First-principles data

We ran MACE-MPA-0 (machine-learned potential) on ScGaAl2P4 (space group P4/mmm) (+2% biaxial strain in the (001) plane) and found that its cell volume per atom is 17.6 Å³/atom.
When the sodium lithium tantalum oxide NaLiTa<sub>2</sub>O<sub>6</sub> (space group No. 155) (+4.5% [1-100] uniaxial strain) is calculated with DFT-r2SCAN, the cell volume per atom is 11.6 Å³/atom.
We ran PET-OMat-S (machine-learned potential) on the gold scandium oxide AuScO<sub>2</sub> (space group No. 166) and found that its cell volume per atom is 14.2 Å³/atom.
We ran DFT-PBEsol on HfZr<sub>5</sub>CN<sub>5</sub> (space group No. 156) (+1.5% [1-100] uniaxial strain) and found that its cell volume per atom is 12.0 Å³/atom.
We ran PET-OMat-S (machine-learned potential) on Ti3V3GeSi2 (space group P-62m) and found that its cell volume per atom is 14.8 Å³/atom.
When CSi<sub>2</sub> (space group No. 164) is calculated with MACE-MPA-0 (machine-learned potential), the cell volume per atom is 12.7 Å³/atom.
When Hf5C2N3 (space group R-3m) (+1.2% biaxial strain in the (0001) plane) is calculated with MACE-MPA-0 (machine-learned potential), the cell volume per atom is 12.1 Å³/atom.
We ran PBEsol+D3 on the copper gallium aluminum selenide Cu<sub>2</sub>GaAlSe<sub>4</sub> (space group No. 82) and found that its cell volume per atom is 21.4 Å³/atom.
We ran MEAM (force field) on PdNi2 (space group P63/mmc) (at 5 GPa) and found that its cell volume per atom is 12.4 Å³/atom.
We ran PET-OMAD-S (machine-learned potential) on TaNb2P3 (space group Fdd2) (+0.75% biaxial strain in the (001) plane) and found that its cell volume per atom is 15.6 Å³/atom.
We ran CHGNet 0.3.0 (machine-learned potential) on body-centered cubic elemental ruthenium and found that its cell volume per atom is 14.3 Å³/atom. Experiment gives Ru (P63/mmc) a volume of 13.57 Å³/atom (diffraction).
When CoHfGe<sub>2</sub>Si<sub>2</sub> (space group No. 160) is calculated with AM05, the cell volume per atom is 15.9 Å³/atom.